DFT results

| compound | symmetry | system | method | result | experiment |
|---|---|---|---|---|---|
| zinc blende cadmium telluride | - | - | PBE+D3(BJ) | average volume per atom 35 Å³/atom | volume = 34.01 Å³/atom (diffraction) |
| face-centered cubic platinum | - | - | DFT-PBE | N(E) within ~0.2 eV of E_F 1.778 states/eV per atom; mean Fermi velocity ⟨v_F⟩ 4.299 10⁵ m/s | - |
| Sb2STe2 | R3m | - | SevenNet-0+D3(BJ) (machine-learned potential) | average volume per atom 29 Å³/atom | - |
| Cd2SSe | P3m1 | - | HSE06@PBE | calculated bandgap energy 1.4 eV | - |
| IrPtGe2 | Pmn21 | (001) biaxial strain, ε_∥ = +1.6%, ε_⊥ = 0 | DFT-PBEsol | N(E) within ~0.2 eV of E_F 0.161 states/eV per atom; E(ε) − E(0) 10.56 meV atom⁻¹; half-trace of the in-plane stress tensor (compression negative) 6.664 GPa | - |
| vanadium disulfide (VS2) | - | two-dimensional (2D) nanosheet, ΔL/L_0 = +3% along the in-plane direction orthogonal to a shortest lattice vector, other dimensions clamped | revPBE | vacuum work function 5.5 eV | - |
| NbWS4 | P-6m2 | under biaxial strain of -1% in the (0001) plane | PBE+D3(BJ) | strain along the (0001) plane normal 0.191 % | - |
| tungsten (W) | Im-3m | under biaxial strain of +2% in the (001) plane | PET-OMat-S (machine-learned potential) | average volume per atom 17 Å³/atom | unstrained W (Im-3m): volume = 15.85 Å³/atom (298 K, diffraction) |
| AlBN2 | P3m1 | - | DFT-PBEsol | conduction-band effective mass 0.49 m₀ | - |
| CuBiO2 | R-3m | in the unit cell of NaBiO2 | DFT-PBEsol | mean Fermi velocity ⟨v_F⟩ 2.259 10⁵ m/s | - |
| WMoS3Se | P3m1 | -1.2% uniaxial strain along [0001] | HSE06@PBE | calculated minimum direct band gap 1.956 eV | - |
| DyFeCo4 | P-6m2 | under biaxial strain of -1% in the (0001) plane | DFT-PBEsol | average volume per atom 13 Å³/atom | - |